First-principles data

* C40 CrSi2 (P6222): DFT-PBEsol theoretical largest energy gap near the Fermi level 0.336 eV, theoretical occupied-unoccupied gap 0.336 eV; vs experimental value: band gap 0.35 eV (C40 hexagonal, indirect)
* MnCrAlO4 spinel (Imma), neutral Cr-on-Al antisite (Cr_Al), 28-atom simulation cell: DD-r²SCANH theoretical largest energy gap near the Fermi level 4.287 eV, theoretical occupied-unoccupied gap 4.287 eV, total spin magnetic moment of the cell 5 μB, highest spin magnetic moment among all atomic sites 4.232 μB
* orthorhombic Al5 In1 P6 (C222), neutral missing Al atom (v_Al) (site 2 of 3), 24-atom simulation cell: DFT-HSE06 (remark: doubtful: the cell, or its vacuum, may be too small for this result) theoretical largest energy gap near the Fermi level 1.571 eV
* monoclinic Hg2 S1 Te3 Zn2 (Cm): DFT-HSE06 theoretical largest energy gap near the Fermi level 0.658 eV, theoretical occupied-unoccupied gap 0.658 eV
* MgMnC2O6 (R-3), neutral Mg-on-Mn antisite, 40-atom cell: DFT-HSE06 theoretical largest energy gap near the Fermi level 5.562 eV, theoretical occupied-unoccupied gap 5.562 eV, total spin magnetic moment of the cell 15 μB, highest spin magnetic moment among all atomic sites 4.495 μB
* wurtz-stannite Ag2CdSiS4, substitutional Nb on the Cd site (Nb_Cd), on 1 of 4 sublattice sites: DFT-r2SCAN theoretical largest energy gap near the Fermi level 1.165 eV, theoretical occupied-unoccupied gap 0.000 eV; vs experimental value: undoped Ag2CdSiS4 (Pmn21): band gap 2.56 eV (powder, diffuse reflectance)
* orthorhombic Al4 As1 P1 Sb2 (Amm2), substitutional Se on the P site (Se_P), on 1 of 4 sublattice sites: r²SCAN0 theoretical largest energy gap near the Fermi level 1.288 eV, theoretical occupied-unoccupied gap 0.000 eV
* monoclinic Hg1 S2 Te3 Zn4 (Cm), neutral missing S atom (v_S) (next to 4 Zn), 30-atom simulation cell: DFT-HSE06 theoretical largest energy gap near the Fermi level 1.595 eV, theoretical occupied-unoccupied gap 1.595 eV
* tetragonal strontium titanium oxide, substitutional W on the Ti site (W_Ti), on 1 of 8 sublattice sites: DFT-HSE06 (remark: doubtful) theoretical largest energy gap near the Fermi level 3.227 eV; vs experimental value: undoped SrTiO3 (perovskite, I4/mcm): band gap 3.26 eV (single crystal, 3 K, optical absorption)
* rhombohedral Br4 Ra1 Sr1 (R-3m): DFT-HSE06 theoretical largest energy gap near the Fermi level 5.262 eV, theoretical occupied-unoccupied gap 5.262 eV
* monoclinic Cl2 Cs2 F4 Hf1 (C2/m), substitutional S on the Cl site (S_Cl), on 1 of 8 sublattice sites: DFT-r2SCAN theoretical largest energy gap near the Fermi level 3.879 eV, theoretical occupied-unoccupied gap 1.051 eV
* orthorhombic Ca1 Hf2 O6 Sr1 (Imm2), neutral O interstitial (O_i), 30-atom simulation cell: DD-r²SCANH theoretical largest energy gap near the Fermi level 6.948 eV, theoretical occupied-unoccupied gap 6.948 eV
* HfSn3S7Se (R3m), Ga substituting for Sn, 1 in 12: r²SCAN-L theoretical largest energy gap near the Fermi level 0.840 eV, theoretical occupied-unoccupied gap 0.000 eV
* monoclinic Mg1 O8 P2 Sn1 (C2/m), substitutional Ga on the Sn site (Ga_Sn), on 1 of 4 sublattice sites: DFT-HSE06 theoretical largest energy gap near the Fermi level 4.658 eV, theoretical occupied-unoccupied gap 0.000 eV, total spin magnetic moment of the cell 1 μB, highest spin magnetic moment among all atomic sites 0.100 μB
* BaMgAsF (P4/nmm), Ge substituting for As, 1 in 8: AM05 theoretical largest energy gap near the Fermi level 1.071 eV, theoretical occupied-unoccupied gap 0.000 eV
* tetragonal copper aluminum telluride (I-42d): PBE0 theoretical largest energy gap near the Fermi level 2.785 eV, theoretical occupied-unoccupied gap 2.785 eV; vs experimental value: band gap 2.06 eV (chalcopyrite, 300 K)